First-principles data

[PET-OMat-S (machine-learned potential)] Nb3Mn5Co3Al [P3m1]: G_Hill = 79.73 GPa, aggregate Young's modulus Y (VRH) = 210.3 GPa, elastic constant C11 = 306.6 GPa, elastic constant C12 = 136.2 GPa, elastic constant C13 = 131.4 GPa, elastic constant C33 = 327.2 GPa
[PBEsol] CoAg₄Al₃ [R3m, No. 160], moments aligned ferromagnetically: density of states within about 0.4 eV of the Fermi energy = 0.430 states/eV per atom, near-E_F spin polarization = -13.38 %, maximum local spin moment = 0.573 Bohr magnetons
[PET-MAD-S 1.6 (machine-learned potential)] CdSn₂As₂ [R3̄m, No. 166] (remark: without LO-TO splitting): ω_max(Γ) = 179 1/cm
[LDA] PuGa [Cmmm]: density of states within about 0.4 eV of the Fermi energy = 2.000 states/eV per atom, near-E_F spin polarization = 59.71 %, maximum local spin moment = 4.553 Bohr magnetons
[vdW-DF2] CsTlHg2Sb2 [P-3m1]: G_Hill = 9.05 GPa, aggregate Young's modulus Y (VRH) = 23.26 GPa, elastic constant C11 = 40.53 GPa, elastic constant C12 = 19.83 GPa, elastic constant C13 = 10.50 GPa, elastic constant C33 = 18.00 GPa
[PBEsol] Sc₂Pt₂Ge₃ [Cmcm, No. 63]: enthalpy of formation = -0.83 eV/atom
[EAM (force field)] A15 Ti₃Au: volume per atom = 18.4 Å3/atom; vs experimental value: volume 16.54 Å³/atom (diffraction)
[PBEsol] ZnRhTe [F4̄3m, No. 216]: bulk elastic modulus = 121 GPa